## monoclinic YLuSi$_2$O$_7$ (C2), ε$_{biax}$ = -1.5% in the (001) plane
MACE-MPA-0+D3(BJ) (machine-learned potential) results
cell volume per atom: 13 A^3/atom

## ordered Al0.125In0.125Ga0.75Sb (F-43m, No. 216)
r2SCAN meta-GGA results
cell volume per atom: 30 A^3/atom

## orthorhombic HfTiO$_4$ (Pmn2$_1$), ε$_{biax}$ = +0.75% in the (001) plane
PET-OMAD-S (machine-learned potential) results
cell volume per atom: 19 A^3/atom

## Ni3Au (Imm2), +0.5% biaxial strain in the (010) plane
EAM (force field) results
cell volume per atom: 13 A^3/atom

## Mg4SeTe3 (P-4m2), +1.5% biaxial strain in the (100) plane
DFT (PBEsol) results
cell volume per atom: 32 A^3/atom

## YAl3O6 (R3), -1.2% uniaxial strain along [0001]
MACE-MPA-0 (machine-learned potential) results
cell volume per atom: 10 A^3/atom

## rhombohedral LaBiFe$_2$O$_6$ (R3)
DFT (PBEsol) results
cell volume per atom: 11 A^3/atom

## hexagonal BN (P$\bar{6}$m2)
DFT-LDA results
cell volume per atom: 6 A^3/atom
experiment: BN (F-43m): volume = 5.91 Å³/atom (diffraction)